{"formula": "Al7P6As", "sg": "Cm, No. 8", "case": "neutral P-site vacancy (VP) (site 4 of 6), 42-atom supercell", "xc": "r2SCAN+rVV10", "computed widest gap near the Fermi level [eV]": 1.319, "computed gap between filled and empty levels [eV]": 0.000}
{"formula": "Ga2AlP3 (gallium aluminum phosphide)", "sg": "Cm, No. 8", "case": "Te replacing P (TeP) (next to 1 Al and 3 Ga), sublattice concentration 1/15", "xc": "PBE", "computed widest gap near the Fermi level [eV]": 1.594, "computed gap between filled and empty levels [eV]": 0.000}
{"formula": "CsLuAsBr", "sg": "P-6m2, No. 187", "xc": "BLYP", "computed widest gap near the Fermi level [eV]": 1.150, "computed gap between filled and empty levels [eV]": 1.150}
{"formula": "TiS3 (titanium sulfide)", "sg": "P21/m, No. 11", "case": "at a (001) biaxial strain of +0.75%", "experiment": "TiS3 (P21/m): optical gap 1.07 eV (at an unstated temperature, from the photocurrent's spectrum, on interconnected ribbons)", "xc": "LDA+U", "computed widest gap near the Fermi level [eV]": 0.660, "computed gap between filled and empty levels [eV]": 0.660}
{"formula": "In3GaTe2Se2", "sg": "P3m1, No. 156", "case": "I replacing Te (ITe) (next to 3 In), with 12.5% iodine", "xc": "r2SCAN", "computed widest gap near the Fermi level [eV]": 0.693, "computed gap between filled and empty levels [eV]": 0.000}
{"formula": "MgZnO2", "sg": "P4/mmm", "case": "Cu substituting for Zn, under -1.5% of biaxial strain in the (001) plane, 1 in 8", "experiment": "MgZnO2 (alloy, P63mc): band gap 4.5 eV (film)", "xc": "r2SCAN+D4", "computed widest gap near the Fermi level [eV]": 0.769, "computed gap between filled and empty levels [eV]": 0.664}
{"formula": "Ga4As3P", "sg": "P-43m", "case": "neutral H interstitial, 32-atom cell", "experiment": "Ga4As3P (alloy, F-43m): band gap 1.72 eV (film, photoluminescence)", "xc": "TASK", "computed widest gap near the Fermi level [eV]": 1.205, "computed gap between filled and empty levels [eV]": 0.198}
{"formula": "HfTiZr2O8 (hafnium titanium zirconium oxide)", "sg": "I-42m, No. 121", "case": "neutral native Hf interstitial (Hf(i)), 24-atom supercell", "xc": "RPBE", "computed widest gap near the Fermi level [eV]": 2.565, "computed gap between filled and empty levels [eV]": 0.228}
{"formula": "Ga2S2Te", "sg": "I41md, No. 109", "case": "Zn replacing Ga (ZnGa), with 25% zinc", "xc": "PBE+D4+U", "remark": "doubtful: the moment doesn't fit the electron count, so bands are partly filled on this k-mesh", "computed widest gap near the Fermi level [eV]": 1.834, "computed gap between filled and empty levels [eV]": 0.000}
{"formula": "low cristobalite (SiO2)", "experiment": "SiO2 (phase not stated): band gap 9.0 eV (300 K)", "xc": "PBE0@PBE", "computed widest gap near the Fermi level [eV]": 8.088, "computed gap between filled and empty levels [eV]": 8.088}
{"formula": "Ga2PAs", "sg": "R3m", "case": "Ge substituting for As (site 1 of 2), 1 in 8", "experiment": "undoped Ga2PAs (alloy, F-43m): band gap 2.0 eV (300 K)", "xc": "PBEsol", "remark": "doubtful: the moment doesn't fit the electron count, so bands are partly filled on this k-mesh", "computed widest gap near the Fermi level [eV]": 0.593, "computed gap between filled and empty levels [eV]": 0.000}
{"formula": "Au3AsS3", "sg": "R3c, No. 161", "case": "Pb replacing As (PbAs), sublattice concentration 1/4", "xc": "PW91", "computed widest gap near the Fermi level [eV]": 1.026, "computed gap between filled and empty levels [eV]": 0.000}
{"formula": "Ti2Pt2GeSi", "sg": "P-4m2", "case": "neutral Ti vacancy (site 1 of 2), under -0.75% of biaxial strain in the (001) plane, 48-atom cell", "xc": "HSE06", "computed widest gap near the Fermi level [eV]": 0.540, "computed gap between filled and empty levels [eV]": 0.000, "largest spin moment on one atom [μB]": 0.131}
{"formula": "ZnTe (zinc telluride)", "sg": "F-43m, No. 216", "case": "In replacing Zn (InZn), sublattice concentration 1/16", "experiment": "undoped ZnTe (F-43m): band gap 2.39 eV (2 K)", "xc": "r2SCAN+rVV10", "computed widest gap near the Fermi level [eV]": 1.551, "computed gap between filled and empty levels [eV]": 0.000}
{"formula": "NaScO2 (sodium scandium oxide)", "sg": "I41/amd, No. 141", "xc": "B3LYP", "computed widest gap near the Fermi level [eV]": 5.535, "computed gap between filled and empty levels [eV]": 5.535}
{"formula": "Ba2H3NO6", "sg": "P-62m, No. 189", "case": "neutral O-site vacancy (VO) (3-fold site), 24-atom supercell", "xc": "PBEsol", "computed widest gap near the Fermi level [eV]": 2.636, "computed gap between filled and empty levels [eV]": 2.636}